Computed values

crystal, space group, system, measured, functional, remark, result
CdZrNi2In, Cmmm, -1% uniaxial strain along [001], -, GGA-PBEsol, -, cell volume per atom 16.6 Å3/atom
ordered W0.5Mo0.5O2, #187, "-3% biaxial strain in the (0001) plane, other dimensions held", -, PET-OMat-S+D3(BJ) (machine-learned potential), -, E_strain 50.91 meV/atom; mean in-plane stress (negative in compression) -24.63 GPa
Sr2In2GaPb, P3m1, -, -, r²SCAN, doubtful: it includes the strain energy of another functional's geometry, enthalpy of formation -0.53 eV per atom
Li2AgGe, #166, -, "volume = 15.20 Å³/atom (150 K, diffraction)", GGA-PBE, -, cell volume per atom 15.6 Å3/atom
BN, -, "sheet, +1.5% biaxial strain in its plane", -, Tersoff (force field), -, "E_strain 13.22 meV/atom; average in-plane stress σ2D (+ tensile, − compressive) 5.043 N/m"
Ga4TeSe2S, Cm, -, -, revPBE, -, computed VBM–CBM gap 0.63 eV
TaSi4C5, P3m1, -, -, r²SCAN, -, cell volume per atom 11.1 Å3/atom
B11 ZrAg, P4/nmm, -, -, WC, -, density of states within about 0.2 eV of the Fermi energy 0.578 states/eV per atom; Fermi velocity averaged over the Fermi surface 4.839 10⁵ m/s
δ2-molybdenum mononitride, -, +0.5% biaxial strain in the (0001) plane, -, LDA, -, density of states within about 0.2 eV of the Fermi energy 0.465 states/eV per atom; Fermi velocity averaged over the Fermi surface 6.955 10⁵ m/s
Na2Y2Mn3O10, I4/mmm, -, -, PBE+U, -, cell volume per atom 11.5 Å3/atom
Ta5NbC2N4, Cm, -, -, r²SCAN, -, density of states within about 0.4 eV of the Fermi energy 0.211 states/eV per atom
RbInS2, #122, on the lattice of KInS2, -, HSE06@PBE, -, computed min. direct gap 3.096 eV
Ti3CN2, P-3m1, +1.5% biaxial strain in the (0001) plane, -, CHGNet 0.3.0 (machine-learned potential), -, cell volume per atom 9.9 Å3/atom
Mo2SeTe3, P3m1, -, -, GGA-PBEsol, -, computed VBM–CBM gap 0.55 eV
CdI2-type iron(II) iodide, -, -, -, rev-vdW-DF2, -, cell volume per atom 30.0 Å3/atom
Fe2PtPd, Pmmm, on the lattice of Fe2PtNi, -, revPBE, -, total magnetic moment per atom 1.55 Bohr magnetons per atom